[hybrid DFT (HSE06)] ordered Ge0.5Si0.5O2 (C2, No. 5): magnetic moment = 0.00 μB per atom
[rev-vdW-DF2] ordered Sn0.5Ge0.5Te (Pmn2_1, No. 31): magnetic moment = 0.00 μB per atom
[DFT (r2SCAN)] manganese iridium phosphide (MnIrP) (F-43m, No. 216): magnetic moment = 1.00 μB per atom
[DFT (r2SCAN)] yttrium ruthenium oxide (Y2Ru2O7) (Fd-3m, No. 227) (remark: the magnetic order is undecided): magnetic moment = 0.00 μB per atom
[r²SCAN+U] silver iron chloride (AgFe2Cl8) (C2/m, No. 12): magnetic moment = 0.00 μB per atom
[DFT (r2SCAN)] HfAcLuBaO6 (R3, No. 146): magnetic moment = 0.00 μB per atom
[DFT (r2SCAN)] KClO4 (I4_1/a, No. 88): magnetic moment = 0.00 μB per atom
[DFT (r2SCAN)] lithium cobalt chromium fluoride (LiCoCrF6) (P4_2nm, No. 102): magnetic moment = 0.00 μB per atom
[DFT (PBE)] RbSbS2 (P-1): magnetic moment = 0.00 μB per atom
[r²SCAN+rVV10] SnPbSeS (P2_1/m, No. 11): magnetic moment = 0.00 μB per atom
[DFT (r2SCAN)] intermetallic ThIrPd (I4/mmm, No. 139): magnetic moment = 0.00 μB per atom
[DFT (PBE)] Co2MnSn (Fm-3m): magnetic moment = 1.26 μB per atom; vs observed: saturation moment per atom 1.27 μB
[r²SCAN+U+rVV10] sodium manganese chloride (Na2Mn5Cl12) (Pm, No. 6) (remark: the magnetic order is undecided): magnetic moment = 1.32 μB per atom
[DFT (PBE)] DyMg5 (P21/m) (remark: 4f moments left out): magnetic moment = 0.00 μB per atom
[DFT (PBE)] intermetallic Ti2Ni5Pt (Cmcm, No. 63): magnetic moment = 0.00 μB per atom
[r²SCAN+rVV10] intermetallic CsBi (P2_1/c, No. 14): magnetic moment = 0.00 μB per atom
[DFT (r2SCAN)] KMoReO6 (P4mm): magnetic moment = 0.00 μB per atom
[r²SCAN+U+rVV10] barium manganese oxide (BaMn2O4) (P2_1/c, No. 14): magnetic moment = 0.00 μB per atom
[r²SCAN+rVV10] Bi25O24Cl27 (Cm, No. 8): magnetic moment = 0.00 μB per atom
[PBE0] magnesium hafnium oxide (MgHfO3) (R32, No. 155): magnetic moment = 0.00 μB per atom
[DFT (r2SCAN)] Ba2SeCl2 (P-3m1, No. 164): magnetic moment = 0.00 μB per atom
[DFT (PBE)] UNb3B6 (R3m): magnetic moment = 0.00 μB per atom
[DFT (r2SCAN)] vanadium selenide (VSe) (P6_3/mmc, No. 194): magnetic moment = 0.00 μB per atom
[DFT (r2SCAN)] LiCaFeF6 (P1): magnetic moment = 0.00 μB per atom
[DFT (r2SCAN)] Ti8Sb (P63/mmc): magnetic moment = 0.00 μB per atom
[DFT (r2SCAN)] potassium cadmium phosphide (K4CdP2) (R-3m, No. 166): magnetic moment = 0.00 μB per atom
[DFT (r2SCAN)] MoO3 (Cmcm): magnetic moment = 0.00 μB per atom
[DFT (PBE)] silver iridium fluoride (AgIrF7) (Imma, No. 74): magnetic moment = 0.00 μB per atom
[DFT (r2SCAN)] lithium silver fluoride (LiAgF3) (P-1, No. 2): magnetic moment = 0.00 μB per atom
[DFT (PBE)] intermetallic GdPt (Fm-3m, No. 225): magnetic moment = 0.00 μB per atom; vs observed: GdPt (Pnma): net moment 3.35 μB/atom (at 4.2 K, from the spontaneous magnetisation)
[DFT (r2SCAN)] rubidium yttrium sulfide (RbYS2) (R-3m, No. 166): magnetic moment = 0.00 μB per atom
[DFT (PBE)] CrPt3Zn2 (P4/mmm): magnetic moment = 0.00 μB per atom